mBJ gives SnZn3Zr4O12 in Im-3 a conduction-band effective mass of 1.02 m₀.

DFT-PBE predicts that Cu3Au-type MnPt3 (under an applied pressure of 6 GPa) has a density of states N(E) averaged over approximately EF ± 0.2 eV of 0.802 states/eV per atom, a mean Fermi speed of 4.128 10⁵ m/s, a spin polarisation in the vicinity of the Fermi level of 25.91 % and a largest atomic spin magnetic moment of 3.756 Bohr magnetons. Measurements on MnPt3 (Cu3Au type, Pm-3m) at ambient pressure find an ordered moment of 3.6 μB (for Mn, 77 K, atomically ordered).

DFT-PBE predicts that ZrWGa6 in C2/m (biaxial ε∥ = -2%, (010) plane) has a d_max from W to its first coordination shell of 2.935 angstrom and an out-of-plane strain ε⊥ for the (010) orientation of 1.789 %.

DFT-PBEsol predicts that HfPdNi2Ge2 in P4mm ([100], [001] shear strain component = +2.4%) has an average nearest-neighbor distance ⟨dNN⟩ of 2.447 angstrom, a distance from palladium to the closest atom in its first coordination shell of 2.541 angstrom and a d_max from Pd to its first coordination shell of 2.892 angstrom.

DFT (LDA) predicts that Al3AsSb2 in Imm2 (+2.4% biaxial strain in the (001) plane, other dimensions held) has an E_strain of 12.21 meV atom⁻¹ and a mean in-plane stress σ∥ (positive = tensile) of 2.983 GPa.

DFT-PBE gives BaSrZr2Te6 in P-6m2 a volume per atom of 34.3 Å³ per atom.

DFT (LDA) gives ZnCl2 in R-3m (in the unit cell of NiCl2) a minimum optical phonon frequency ω_min at the Γ point (imaginary modes negative) of 147.5 1/cm.

non-SCC DFTB (tight binding) predicts that α-quartz SiO2 in P3_121 (biaxial ε∥ = -1%, (0001) plane) (remark: without LO-TO splitting) has a maximum zone-center phonon frequency (no LO-TO splitting) of 1174 1/cm. Experimentally, unstrained SiO2 (P3221) has a highest zone-centre phonon of 1157 cm⁻¹ (1.5 K, infrared reflectivity fit).

DFT-PBE gives NbMoRuCo in Pmmm (biaxial ε∥ = +2.4%, (001) plane) a volume per atom of 14.6 Å³ per atom.

MS2 gives cubic perovskite SrRuO3 (remark: doubtful: it includes the strain energy of another functional's geometry) a ΔHf of -1.97 eV/atom.

DFT-PBEsol gives CoFe2O4 in Fd-3m a volume per atom of 9.2 Å³ per atom.

DFT-PBEsol gives VNbC2 in P-6m2 (-2% biaxial strain in the (0001) plane) a volume per atom of 9.7 Å³ per atom.

DFT-PBEsol gives CoCuRh4O8 in F-43m (-0.75% uniaxial strain along [001]) a largest atomic spin magnetic moment of 2.385 Bohr magnetons, an E_strain of 0.214 meV atom⁻¹ and a longitudinal stress in uniaxial tension (+) or compression (−) of -0.782 GPa.

DFT-PBEsol predicts that Nb6CN2 in P-3m1 (-2% biaxial strain in the (0001) plane) has an E_strain of 16.17 meV atom⁻¹ and a mean in-plane stress σ∥ (positive = tensile) of -9.129 GPa.

MACE-MPA-0 (machine-learned potential) gives AuAg9InSb in Pm a ΔHf of -0.02 eV/atom.

DFT (r2SCAN) gives GeSnO4 in P6_3mc (in the unit cell of GeTiO4) a minimum optical phonon frequency ω_min at the Γ point (imaginary modes negative) of -218.2 1/cm, an average ε∞ of 2.208, a direction-averaged n(0) of 1.486 and a birefringence n∥ − n⊥ relative to the optic axis of 0.000.

DFT (r2SCAN) gives RbAgCuBr4 in P4/nmm a D_calc of 3.902 g/cc, an average nearest-neighbor distance ⟨dNN⟩ of 2.689 angstrom, a unit cell dimension a of 7.246 angstrom and a lattice parameter c of 9.344 angstrom.

DFT-PBEsol gives YScIn2N4 in Imma (ordered, space group Imma, 46% unlike pairs) a ΔHf of -0.87 eV/atom.

PBE+D3(BJ) gives TlGaSSe in P-6m2 (-2% uniaxial strain along [1-100]) an avg. transverse strain εT of 0.552 %.

PET-MAD-S 1.6 (machine-learned potential) gives TiW in Cmmm (+2.4% uniaxial strain along [001]) an E_strain of 4.336 meV atom⁻¹ and a longitudinal stress in uniaxial tension (+) or compression (−) of 3.419 GPa.

DFT-PBEsol predicts that Li2ClF in P4/mmm (remark: doubtful) has a hole effective mass mh* harmonically averaged over directions of 0.934 m₀.

Stillinger-Weber (force field) gives Hg3SeTe2 in P3m1 a volume per atom of 31.8 Å³ per atom.

DFT-PBEsol predicts that Sn7Si5 in P3m1 has a density of states N(E) averaged over approximately EF ± 0.4 eV of 0.138 states/eV per atom.

non-SCC DFTB (tight binding) predicts that wurtzite BN (biaxial ε∥ = +0.75%, (0001) plane) has a hole effective mass mh* harmonically averaged over directions of 0.802 m₀, an E_strain of 1.620 meV atom⁻¹ and a mean in-plane stress σ∥ (positive = tensile) of 5.328 GPa.